Computed values

PET-OMAD-S (machine-learned potential) run on TaVSi₂ (P2/m) (remark: without LO-TO splitting) finished: highest zone-center phonon frequency = 413 cm⁻¹
PBEsol run on BaLi3 (Pmmm) (remark: without LO-TO splitting) finished: highest zone-center phonon frequency = 296 cm⁻¹
PET-MAD-S 1.6 (machine-learned potential) run on HgGa₄P₄Se (R3m), (0001)-plane biaxial strain: -0.75% (remark: without LO-TO splitting) finished: highest zone-center phonon frequency = 377 cm⁻¹
r2SCAN run on LiH (R3m), -1.5% biaxial strain in the (0001) plane (remark: without LO-TO splitting) finished: highest zone-center phonon frequency = 1183 cm⁻¹ [experimental value: unstrained LiH (Fm-3m): highest zone-centre phonon 592.4 cm⁻¹]
MACE-MPA-0 (machine-learned potential) run on HfZrN₂O (I4mm) (remark: without LO-TO splitting) finished: highest zone-center phonon frequency = 656 cm⁻¹
PET-MAD-S 1.6 (machine-learned potential) run on BaB₂SiTe₆ (P1), using the BaB₂SiSe₆ cell parameters (remark: without LO-TO splitting) finished: highest zone-center phonon frequency = 632 cm⁻¹
MACE-MPA-0 (machine-learned potential) run on HfTaCd (P4/nmm) (remark: doubtful: it relaxed to a cell whose proportions differ from the given one's by over 8%; without LO-TO splitting) finished: highest zone-center phonon frequency = 147 cm⁻¹
PET-OMat-S (machine-learned potential) run on ordered Mg₀.₅Cd₀.₅Sc (P4/mmm), using the MgSc₂In cell parameters (remark: without LO-TO splitting) finished: highest zone-center phonon frequency = 260 cm⁻¹
rVV10 run on ordered W₀.₇₅Mo₀.₂₅S₀.₇₅Se₁.₂₅ (P3m1), +2% biaxial strain in (0001), no Poisson relaxation (remark: without LO-TO splitting) finished: highest zone-center phonon frequency = 385 cm⁻¹
PET-OMat-S (machine-learned potential) run on Sr₂MgAu (Amm2) (remark: without LO-TO splitting) finished: highest zone-center phonon frequency = 202 cm⁻¹
r2SCAN run on Pb₂SnSTe₂ (P3m1), under 3 GPa (remark: without LO-TO splitting) finished: highest zone-center phonon frequency = 189 cm⁻¹
PBEsol run on FeMn₄ (I4/m) (remark: not the ground state; doubtful; without LO-TO splitting) finished: highest zone-center phonon frequency = 266 cm⁻¹